First-principles data

Ti4PdPt3Si4 (space group No. 215); PBE0; computed smallest valence-to-conduction band gap at the same k-point: 2.288 eV
ordered GeZr0.5Ti0.5O3 (space group No. 99); revTPSS; computed smallest valence-to-conduction band gap at the same k-point: 2.386 eV
Sr2MgB2O6 (space group No. 12); GLLB-SC; computed smallest valence-to-conduction band gap at the same k-point: 8.279 eV; vs measured: optical gap = 7.21 eV (single crystal, UV cut-off edge in transmission)
Li4HfCO6 (space group No. 5), at 16 GPa; hybrid DFT (HSE06); computed smallest valence-to-conduction band gap at the same k-point: 6.255 eV
wurtzite SiC, +1.2% uniaxial strain along [1-100]; HSE06@PBE; computed smallest valence-to-conduction band gap at the same k-point: 4.970 eV; vs measured: unstrained SiC (cubic, F-43m): smallest direct gap = 6.0 eV (300 K)
LaAgW2O8 (space group C2/m); HSE06@PBE; computed smallest valence-to-conduction band gap at the same k-point: 4.860 eV
ordered In0.5Al0.5Sc2Sb3 (space group No. 8); DFT (PBE); computed smallest valence-to-conduction band gap at the same k-point: 0.889 eV
Sr3AsSb (space group No. 221), at 2 GPa; hybrid DFT (HSE06); computed smallest valence-to-conduction band gap at the same k-point: 0.938 eV
Sr2YSbO6 (space group No. 225); GW (G0W0@PBE); computed smallest valence-to-conduction band gap at the same k-point: 5.543 eV
Ge2Sc2SeTe4 (space group No. 8); DFT (PBEsol); computed smallest valence-to-conduction band gap at the same k-point: 0.598 eV
ordered W0.5Mo0.5S2, 2D form, -2% biaxial strain in its plane; HSE06@PBE; computed smallest valence-to-conduction band gap at the same k-point: 2.367 eV
AlPS4 (space group No. 112), +3% biaxial strain in the (001) plane, other dimensions held; PBE+D3(BJ); computed smallest valence-to-conduction band gap at the same k-point: 2.817 eV
ordered Hf0.5Zr0.5SiO4 (space group No. 119), -1.2% uniaxial strain along [100]; DFT (PBEsol); computed smallest valence-to-conduction band gap at the same k-point: 5.030 eV
SnOS (space group No. 198); HSE06@PBE; computed smallest valence-to-conduction band gap at the same k-point: 1.107 eV
LaScO3 (space group No. 156); PW91; computed smallest valence-to-conduction band gap at the same k-point: 3.654 eV; vs measured: LaScO3 (Pnma): band gap = 6.0 eV (onset of optical conductivity)
InGaPAs (space group R3m), -2% biaxial strain in the (0001) plane; HSE06@PBE; computed smallest valence-to-conduction band gap at the same k-point: 0.904 eV